Simulation summary

formula & space group & case & functional & remark & result & experimental value \\
\hline
2H-SiC & P63mc & +1% biaxial strain in the (11-20) plane & DFT (PBEsol) & without LO-TO splitting & highest optical phonon frequency at Γ 806 cm⁻¹ & unstrained SiC (3C (zinc blende), F-43m): highest zone-centre phonon 797.5 cm⁻¹ (292 K, FTIR reflectance) \\
Ti2SeTe3 & P21/m & on the lattice of Mo2SeTe3 & optB88-vdW & - & near-Fermi-level density of states (DOS, window half-width ≈ 0.4 eV) 0.539 states/eV per atom & - \\
Ga7P4As2Sb & Cm & - & DFT (r2SCAN) & - & calculated bandgap 1.2 eV & - \\
CdZnSe$_{2}$ & No. 115 & - & DFT (PBEsol) & doubtful & ε$_{s}$ 11 & - \\
wolframite-type MgWO$_{4}$ & - & biaxial ε$_{∥}$ = +1.6%, (100) plane & PBE0@PBE & - & calculated bandgap 5.8 eV & unstrained MgWO4 (P2/c): band gap 4.95 eV (77 K, excitation threshold of thermally stimulated luminescence) \\
Hg$_{5}$S$_{3}$SeTe & No. 160 & - & Stillinger-Weber (force field) & - & volume per atom 27 Å³/atom & - \\
V & Im-3m & - & DFT (PBEsol) & - & near-Fermi-level density of states (DOS, window half-width ≈ 0.2 eV) 1.711 states/eV per atom; Fermi-surface average of v$_{F}$ 4.100 10⁵ m/s; Voigt–Reuss–Hill shear modulus 35.12 GPa; modulus of elasticity (Hill average) 99.48 GPa; second-order elastic constant C$_{11}$ 294.9 GPa; second-order elastic constant C$_{12}$ 149.3 GPa & shear modulus 46.7 GPa (A2), Young's modulus 133 GPa (293 K), C11 228 GPa (single crystal, 298 K, adiabatic), C12 120.17 GPa (single crystal, 300 K, adiabatic) \\
scheelite ZrGeO$_{4}$ & - & [001] axis strained uniaxially by +2.25% & DFT (PBEsol) & - & calculated minimum direct energy gap 4.090 eV & - \\
GeZrO$_{3}$ & No. 99 & - & DFT (PBE) & - & calculated density 4.862 g cm⁻³; avg. NN distance r$_{NN}$ 2.059 Å; lattice parameter a 4.027 Å; average nearest-neighbor distance at the 4-coordinate Ge site 2.300 Å & - \\
TiCrC$_{2}$ & No. 227 & - & DFT (PBE) & - & magnetic moment 0.2 μB per atom & - \\
SnSi$_{3}$CGe$_{3}$ & No. 8 & +1.5% axial strain along [010] at fixed cross-section & DFT (PBEsol) & - & calculated bandgap 0.0 eV & - \\
BP & No. 194 & - & DFT (LDA) & doubtful: it includes the strain energy of another functional's geometry & energy relative to wurtzite 1175 meV/atom & - \\
RuIr & No. 187 & - & DFT (PBE) & - & near-Fermi-level density of states (DOS, window half-width ≈ 0.2 eV) 0.914 states/eV per atom; Fermi-surface average of v$_{F}$ 5.306 10⁵ m/s & - \\
Hf$_{3}$ZrTa$_{2}$N$_{6}$ & No. 5 & [001] axis strained uniaxially by +1.2% & DFT (PBE) & - & calculated bandgap 0.0 eV & - \\
InAgO & No. 67 & - & DFT (PBE) & doubtful: it includes the strain energy of another functional's geometry & ΔH$_{f}$ -0.3 eV atom⁻¹ & - \\
Zr$_{2}$Ti$_{3}$N$_{5}$ & No. 139 & - & DFT (PBE) & - & near-Fermi-level density of states (DOS, window half-width ≈ 0.2 eV) 0.433 states/eV per atom & - \\
VAsBr & No. 65 & - & DFT (r2SCAN) & doubtful: differences from other cells or methods may come from unequal k-meshes, smearings or other settings & maximum local spin moment 1.953 μB & - \\
Al$_{4}$ZrC$_{4}$ & No. 164 & [1$\bar{1}$00] axis strained uniaxially by +1% & DFT (PBE) & - & calculated bandgap 0.0 eV & - \\
hexagonal CdSe & - & biaxial ε$_{∥}$ = -0.75%, (0001) plane & DFT (PBEsol) & - & calculated bandgap 0.5 eV & CdSe (P63mc): band gap 1.75 eV (n-type) \\
Ti$_{2}$CSi & No. 59 & - & PET-OMat-S (machine-learned potential) & - & frequency of the lowest Γ-point optical mode (negative values denote imaginary frequencies) -131.3 cm⁻¹ & - \\
TaNbS5 & Imma & at 1 GPa & DFT (PBE) & - & volume per atom 25 Å³/atom & - \\
GaAl2 & I4/mmm & - & PBE+rVV10L & - & volume per atom 17 Å³/atom & - \\
Tl$_{2}$Pb$_{2}$CuO$_{6}$ & No. 139 & - & DFT (r2SCAN) & - & ΔH$_{f}$ -0.9 eV atom⁻¹ & - \\
Mn$_{6}$RuPtN$_{2}$ & No. 123 & biaxial ε$_{∥}$ = +1%, (110) plane & DFT (PBE) & doubtful & lattice parameter a 3.884 Å; c lattice constant 7.832 Å; calculated density 9.188 g cm⁻³; avg. NN distance r$_{NN}$ 2.097 Å; d$_{min}$(N–first shell) 1.948 Å; longest N–X distance (X = first-shell neighbor) 1.967 Å & - \\